crystal; space group; measured; functional; remark; result
tetragonal YSc4Mg; P4/mmm, tetragonal; -; r²SCAN; -; "resistivity × MFP, worst axis 42.5 ×10⁻¹⁶ Ω m²; spin polarization of the current 14 %"
monoclinic SnP2O7; P2_1/c, monoclinic; -; r²SCAN; -; "shortest P–O bond length 1.50 angstrom; shortest Sn–O bond length 2.02 angstrom"
rhombohedral Bi2AsS; R-3m, rhombohedral; -; r2SCAN+rVV10; -; "reflectivity at 450 nm 81 %; reflectivity at 550 nm 80 %; reflectivity at 633 nm 77 %; reflectivity at 650 nm 76 %"
trigonal Ag25Bi3O18; P-3, trigonal; volume = 15.77 Å³/atom (diffraction); r²SCAN; -; V/N 15.9 Å3/atom
orthorhombic Fr3VCl6·4H2O; Immm, orthorhombic; -; r2SCAN+U shifted to the HSE06 gap; -; "zero-frequency electronic refractive index 1.59; electronic dielectric constant 2.51; RI at 589 nm 1.60; birefringence in the long-wavelength limit 0.043; Δn(589 nm) 0.045; Abbe number 51"
triclinic C19H15NO2; P-1, triclinic; -; r2SCAN + SOC; -; electronic band gap at the r2SCAN+SOC level 2.02 eV
tetragonal Zr4GaSn; P4/mcc, tetragonal; -; r²SCAN; -; "shear elastic modulus 67.9 GPa; Young's modulus (Y) 169 GPa; Poisson's ratio σ 0.24; D_calc 7.07 g cm⁻³; bulk modulus of elasticity 109 GPa; universal anisotropy index A^U 0.31"
primitive tetragonal LuRh4B4; -; -; r²SCAN; metallic, and in good metals electrons carry most of the heat; "B/G 2.50; longitudinal wave velocity 6.13 km/s; sound velocity v_T (shear mode) 3.13 km/s; mean sound speed 3.51 km/s; T_D 463 K; κ_L,min 1.4 W m-1 K-1"
tetragonal SrCaCl2F2; P4/nmm, tetragonal; -; r2SCAN shifted to the HSE06 gap; -; "zero-frequency electronic refractive index 1.69; electronic dielectric constant 2.84; RI at 589 nm 1.70; birefringence in the long-wavelength limit 0.018; Δn(589 nm) 0.019; Abbe number 58"
tetragonal Ti8Pd3Ag; P4/mmm, tetragonal; -; r²SCAN; -; "shortest Ti–Pd bond length 2.73 angstrom; nearest-neighbour Ti–Ti distance 2.78 angstrom; shortest Ti–Ag bond length 2.88 angstrom"
tetragonal TiNb5Pt2; P-4m2, tetragonal; -; r²SCAN; -; V/N 17.1 Å3/atom
orthorhombic Sc3In; Pmmn, orthorhombic; -; r²SCAN; -; local magnetic moment on In -0.06 Bohr magnetons
trigonal Ti6CN; P-31c, trigonal; -; r²SCAN; -; heat of formation -0.78 eV per atom
tetragonal Ta4FeP; P4/mcc, tetragonal; -; r²SCAN; -; density of states at the Fermi energy 0.46 per eV per atom
orthorhombic Y2MoTe3O12; Pnma, orthorhombic; -; r2SCAN+rVV10; -; "Y 4d electron count per atom (filled states) 1.1; centre of gravity of the occupied Y 4d states with respect to the top of the valence band -3.26 eV; Mo 4d electron count per atom (filled states) 3.4; centre of gravity of the occupied Mo 4d states with respect to the top of the valence band -4.48 eV; Te 5s electron count per atom (filled states) 1.4; centre of gravity of the occupied Te 5s states with respect to the top of the valence band -7.79 eV"
Mn5Al2B2; Cmce; -; r²SCAN; -; V/N 11.4 Å3/atom
orthorhombic FrHgF5; Imma, orthorhombic; -; r²SCAN; -; "resistivity × MFP, worst axis 187 ×10⁻¹⁶ Ω m²; spin polarization of the current -50 %"
inverse spinel NiFe2O4; Imma, orthorhombic; -; r2SCAN+U; -; "mean Bader basin volume V_Bader of Ni 8.4 Å^3; mean Bader basin volume V_Bader of Fe 8.4 Å^3; mean Bader basin volume V_Bader of O 11.9 Å^3"
tetragonal PbZnCl4; I4_1/amd, tetragonal; -; r2SCAN shifted to the HSE06 gap + SOC; -; "zero-frequency electronic refractive index 1.93; electronic dielectric constant 3.73; RI at 589 nm 2.00; birefringence in the long-wavelength limit 0.010; Δn(589 nm) 0.003; Abbe number 19"
orthorhombic W3Pt11; Amm2, orthorhombic; -; r²SCAN; -; calculated electronic band gap 0.00 eV
trigonal ZnBeS2; P3m1, trigonal; -; r²SCAN; -; "shortest Be–S bond length 2.10 angstrom; shortest Zn–S bond length 2.28 angstrom"
monoclinic C4H4N4Cl2; P2_1/c, monoclinic; -; r2SCAN+rVV10; -; "shear elastic modulus 6.8 GPa; Young's modulus (Y) 17.8 GPa; Poisson's ratio σ 0.31; D_calc 1.87 g cm⁻³; bulk modulus of elasticity 14.4 GPa; universal anisotropy index A^U 6.7"
monoclinic Hf2Cr3Si4; P2_1/c, monoclinic; -; r²SCAN; -; calculated fundamental gap including spin–orbit effects 0.00 eV
tetragonal Ti3MoZn2; P4/mmm, tetragonal; -; r²SCAN; -; "color coordinate L* 79; redness (a*) -3; color parameter b* 1; colour coordinate C* (CIELAB) 3"